First-principles data

r2SCAN with HSE06 band edges predicts that a Ga-on-In antisite defect (GaIn) in chalcopyrite In0.5Ga0.5P (I-42d, no. 122) (in the growth regime where the defect forms most readily) has an energy of formation for net charge 0 with the electron chemical potential at the VBM of 0.11 eV.
r2SCAN with HSE06 band edges predicts that erbium substituting for tin in stannic sulfite (Sn(SO3)2) (P2_1/c, monoclinic) (at the allowed chemical potentials that minimize its formation energy) (remark: further charges may be stable) has an energy of formation for net charge 0 with the electron chemical potential at the VBM of 1.69 eV and an energy of formation for net charge -1 with the electron chemical potential at the VBM of 3.67 eV.
HSE06 gives Se on Te's site in Rb2Te3 (Pnma) (site 4c at 0.01 0.25 0.7) an E(0/-2) - E_VBM of 1.36 eV and an E_CBM - E(0/-2) of 0.03 eV.
r2SCAN+rVV10 with HSE06 band edges gives V on Pb's site in α-PbO (P4/nmm) (in the growth that favours it most) (remark: further charges may be stable) a defect formation energy at mid-gap of 2.08 eV.
r2SCAN predicts that a (101) slab of orthorhombic strontium zinc oxide (Sr2ZnO3) (Pnma, no. 62) (Sr-terminated, with 2 O and Sr beneath) has a perpendicular relaxation of the outermost strontium atoms away from the slab's central plane of -0.30 Å.
r2SCAN+U gives monoclinic VSiO3 (110) (C2/c, no. 15) (O-terminated, with V beneath) a perpendicular relaxation of the outermost oxygen atoms away from the slab's central plane of 0.01 Å.
PBE0 gives Ba on Hf's site next to In on Hf's site in monoclinic HfO2 (P21/c) (remark: the host may rearrange around Ba_Hf–In_Hf(-1)) a metastable E(-1/-2) - E_VBM of 2.48 eV.
r2SCAN+U predicts that the (100) surface of GdTi2O5 (Pbam) (ending in 2 O over Gd) has a perpendicular relaxation of the outermost oxygen atoms away from the slab's central plane of -0.19 Å.
r2SCAN predicts that monoclinic lithium zinc orthosilicate (10-2) (P2_1/c, no. 14) (Li-terminated, with O beneath) has a surface energy σ of 0.88 J/m².
r2SCAN predicts that V5Ga2C3 (R-3m) has a shortest V–C bond length of 1.99 Å and a shortest V–Ga bond length of 2.69 Å.
Experiment gives SrSnO3 (Pnma) an ionisation energy of 7.923 eV (film, 11 nm, in situ UPS). HSE06 predicts that orthorhombic strontium tin oxide (101) (Imma, no. 74) (Sr2O2-terminated, with O beneath, from the bulk band edges) has an ionization energy of 5.17 eV.
r2SCAN+rVV10 gives monoclinic C2H6Ag2N12 (C2/c, no. 15) an E_exf per unit area of 26.0 meV/Å^2, a per-atom exfoliation energy of 29 meV/atom, a monolayer ionization energy of 4.76 eV and a monolayer electron affinity of 3.75 eV.
r2SCAN predicts that the (10-10) surface of Mn2InCr3Se8 (R-3m) (ending in half a plane of Cr2Se4 over Se) has a perpendicular relaxation of the outermost chromium atoms away from the slab's central plane of -1.95 Å and a perpendicular relaxation of the outermost selenium atoms away from the slab's central plane of -0.19 Å.
r2SCAN+rVV10 predicts that a random alloy of Cd0.629Ge0.371Te (F-43m) (remark: The cell didn't keep the structure that is given, since its atoms moved up to 1.2 Å from their sites and it was strained by 14%, so its values are those of a distorted form) has a mixing enthalpy ΔH_mix of -26.6 meV/atom, an alloy interaction parameter of -0.228 eV per shared site, a ρ of 5.79 g/cm^3 and a unit-cell volume increase over the Vegard value of -6.9 %.
HSE06 gives the (100) surface of KCN (Pmmn) (ending in half a plane of KCN over KCN, from the bulk band edges) an electron affinity χ of 0.18 eV.
r2SCAN with HSE06 band edges predicts that F on the Se site (FSe) in monoclinic copper gallium aluminum selenide (Cu3GaAl2Se6) (C2, no. 5) (multiplicity 4, Wyckoff letter c, fractional position 0.25, 0.38, 0.0) (remark: further charges may be stable) has an E(+1/-1) - E_VBM of 1.11 eV and an E_CBM - E(+1/-1) of 0.80 eV.
r2SCAN on a learned potential's paths gives Ir migration by the vacancy mechanism in NiAs-type IrSn (P63/mmc) (path: the easiest) a diffusion barrier of 2.28 eV.
r2SCAN+U predicts that hexagonal Fe2BP3O12 (0001) (P6_3/m, no. 176) (Fe-terminated, with 3 O beneath) has a surface energy σ of 0.84 J/m².
r2SCAN gives the (10-1) surface of BaC2 (C2/c) (ending in C over Ba) a position of filled surface states above the valence band edge of 0.24 eV and a mean in-plane tensile surface stress of 0.6 N/m.
r2SCAN predicts that Zr as a dilute alloying solute in orthorhombic tungsten iron phosphide (WFe2P12) (Pbcn, no. 60) (remark: it replaces W; with a chemical potential of -1.56 eV for the replaced atom) has a heat of solution with respect to the pure elemental solute of -2.55 eV.
HSE06 predicts that the (001) surface of Sc2IrO6 (P42/mnm) (ending in Sc over 2 O, from the bulk band edges) has an electron affinity χ of 3.53 eV.
DD-RSH-CAM predicts that N on the Se site (NSe) in orthorhombic cesium cadmium tin selenide (Cs2CdSn3Se8) (P2_12_12_1, no. 19) (4a position with (x, y, z) = (0.02, 0.11, 0.74)) (remark: further charges may be stable) has an E(0/-1) - E_VBM of 1.58 eV and an E_CBM - E(0/-1) of 1.02 eV.
r2SCAN+rVV10 with HSE06 band edges gives Sn on the In site (SnIn) in tetragonal silver indium selenide (AgIn5Se8) (P-42m, no. 111) (Wyckoff position 4m at (0, 0.5, 0.25), chemical-potential limit giving the lowest defect formation energy) an energy of formation for net charge +1 with the electron chemical potential at the VBM of -0.29 eV, an energy of formation for net charge 0 with the electron chemical potential at the VBM of 0.85 eV and an energy of formation for net charge -1 with the electron chemical potential at the VBM of 2.07 eV.
r2SCAN predicts that the (100) surface of Co3Ge4 (C2/m) (ending in Ge over Co) has a mean E_surf of 1.42 J/m² and a directionally averaged mean tensile surface stress f of 0.5 N/m.
r2SCAN+U gives monoclinic Cu2NiSiO5 (001) (C2/m, no. 12) (Cu-terminated, with 2 O beneath, from the bulk band edges) an ionization energy of 5.75 eV.
r2SCAN+rVV10 with HSE06 band edges predicts that C on the P site (CP) in orthorhombic BaCaMgSbP (Cmc2_1, no. 36) (in the growth regime where the defect forms most readily) has a defect formation energy at mid-gap of 2.25 eV.
r2SCAN with HSE06 band edges gives Ge on the P site (GeP) in monoclinic silver phosphide (Ag3P11) (Cm, no. 8) (Wyckoff position 4b at (0.33, 0.28, 0.27), most favourable chemical potential limit for the defect) a defect formation energy at mid-gap of 0.38 eV.
r2SCAN+U predicts that a configurationally random alloy of NiMnxCu1−xF6 (x = 0.75) (R-3, no. 148) has an average sphere-integrated spin moment magnitude per Ni atom of 1.81 μB, an average sphere-integrated spin moment magnitude per Mn atom of 2.55 μB and an average sphere-integrated spin moment magnitude per Cu atom of 1.09 μB.
r2SCAN with HSE06 band edges gives a vacant Mg site (VMg) in corundum-type Mg4Ta2O9 (crystallographic site 4d, x/a = 1/3, y/b = 2/3, z/c = 0.02) a ZPL of the conduction-band-to-defect transition (initial charge state -1) of 4.33 eV, a reorganization energy for electron capture by the q = -1 defect of 1.41 eV, an average phonon energy ⟨ħω⟩ for electron trapping at a defect of charge -1 of 59 meV, a lower bound on the HR factor for electron capture at charge -1 of 23.8, a classical barrier height Eb for radiationless electron capture at defect charge -1 of 1.52 eV and a photoluminescence peak energy for radiative recombination of a conduction-band electron with the defect in charge state -1 of 2.92 eV.
HSE06 gives orthorhombic ordered Sn0.25Ge0.75Te (110) (Pmn2_1, no. 31) (Te-terminated, with Ge beneath, from the bulk band edges) an electron affinity χ of 3.77 eV.
r2SCAN with HSE06 band edges gives a P self-interstitial (P_i) in tetragonal cadmium silicon diphosphide (I-42d, no. 122) a number of unpaired electrons (q = +2) of 1, a number of unpaired electrons (q = +1) of 0.00, a number of unpaired electrons (q = 0) of 1 and a number of unpaired electrons (q = -1) of 0.00.
r2SCAN gives a neutral vacant La site (VLa) in orthorhombic intermetallic LaPd (Cmcm, no. 63) (La-rich regime) a defect formation energy of 2.71 eV.